DFT results

Within r2SCAN+D3(BJ), C12H14Ru (P212121) is found to have a cell length a of 5.847 Å, a unit cell dimension b of 7.880 Å, a lattice parameter c of 19.67 Å, a mass density of 1.901 g/cm3, an average distance from each atom to its closest neighbor of 1.125 Å and a shortest H nearest-neighbour distance of 1.081 Å. Experimentally, C12H14Ru (P212121) has a = 5.953, b = 7.958, c = 19.791 Å (single crystal, 100 K, single-crystal X-ray diffraction, on the paper's own axes).
Within vdW-DF-cx, Ba4SbTe2I (I4/mmm) is found to have a V/N of 42.7 A^3/atom.
Pt7Al (Fm-3m) was studied in DFT-LDA, where its DOS within ~0.2 eV of EF equals 1.191 states/eV per atom.
Ge3SeTe2 (Pmmn) was studied in DFT (PBEsol), where its V/N equals 24.4 A^3/atom.
Within DFT-LDA, VTaSe4 (P2/m, no. 10) is found to have a magnetization M of 0.17 μB/atom.
WZr3Se8 (R-3m, no. 166) was studied in TM (remark: doubtful: it includes the strain energy of another functional's geometry), where its formation enthalpy equals -1.05 eV/atom.
CuAlPt2W2 (P21/m, no. 11) (-3% equibiaxial strain in (001), other strain components zero) was studied in mBEEF, where its theoretical energy band gap equals 0.00 eV.
Within WC, Cr2LuYO8 (I-4m2, no. 119) (AFM stacking of FM (001) layers) is found to have a DOS within ~0.4 eV of EF of 0.431 states/eV per atom and a maximum spin magnetic moment on a single atom of 0.803 μB.